First-principles data

compound & space group & case & theory & V/N [Å³/atom] & measured \\
\hline
CaAuSb & P6_3mc, #186 & - & PET-OMat-S (machine-learned potential) & 25.4 & CaAuSb (P63/mmc): volume 23.85 Å³/atom (diffraction) \\
WAgNi4 & F-43m, #216 & - & SevenNet-0 (machine-learned potential) & 12.6 & - \\
LaBiO2Cl2 & P4mm, #99 & - & SCAN & 19.1 & - \\
ScTa3Zr2 & P-62m & - & r²SCAN+SOC & 20.5 & - \\
Mg4Hg3S6Se & R3m, #160 & at a pressure of 1 GPa & DFT-r2SCAN & 24.1 & - \\
TaMo5 & Cmmm, #65 & at a pressure of 10 GPa & HSEsol & 15.0 & - \\
Hg7Se5Te2 & R-3m, #166 & - & PET-MAD-S 1.6 (machine-learned potential) & 25.1 & - \\
SnP & I4mm & - & SCAN & 22.5 & - \\
CoCu7 & Fmmm, #69 & - & r²SCAN+rVV10 & 11.3 & - \\
Ti2MoVN4 & P3m1, #156 & - & MACE-MPA-0 (machine-learned potential) & 9.6 & - \\
TiTaCr4 & F-43m, #216 & (110)-plane biaxial strain: +1% & DFT-HSE06 & 13.3 & - \\
LiAgTaNbO6 & R3 & - & DFT (LDA) & 11.1 & - \\
W3Rh5 & Amm2, #38 & - & DFT-PBEsol & 14.2 & - \\
TaTiCN & P-6m2, #187 & - & DFT-r2SCAN & 10.7 & - \\
Pt3Ag & P4/mmm & - & SevenNet-l3i5 (machine-learned potential) & 16.2 & Pt3Ag (Pm-3m): volume 14.83 Å³/atom (diffraction) \\
CaH2S2 & P-3m1, #164 & - & PET-OMat-S+D3(BJ) (machine-learned potential) & 18.4 & - \\
indium monosulfide (InS) & Pnnm, #58 & (100)-plane biaxial strain: -3.6% & vdW-DF2 & 28.1 & unstrained InS (Pnnm): volume 23.29 Å³/atom (diffraction) \\
SrPb3S4 & R-3m, #166 & [1-100] axis strained uniaxially by -1% & mBEEF & 27.1 & - \\
6H-silicon carbide & P6_3mc, #186 & - & PBEsol+D3(BJ) & 10.2 & volume 10.36 Å³/atom (6-layer polytype, diffraction) \\
HfTa2Ge2Si4 & C222, #21 & - & r²SCAN+SOC & 15.4 & - \\
rocksalt zirconium carbide & Fm-3m, #225 & [111] axis strained uniaxially by -2% & rev-vdW-DF2 & 12.8 & unstrained ZrC (Fm-3m): volume 12.98 Å³/atom (298 K, diffraction) \\
brookite titanium dioxide & Pbca, #61 & - & DFT-PBEsol & 10.6 & volume 10.72 Å³/atom (diffraction) \\
magnesium sulfide (MgS) & F-43m, #216 & - & DFT-r2SCAN & 22.6 & MgS (Fm-3m): volume 17.61 Å³/atom (diffraction) \\
copper nitride (Cu3N) & Pm-3m, #221 & (001)-plane biaxial strain: +0.75% & DFT-HSE06 & 14.1 & unstrained Cu3N (Pm-3m): volume 13.87 Å³/atom (diffraction) \\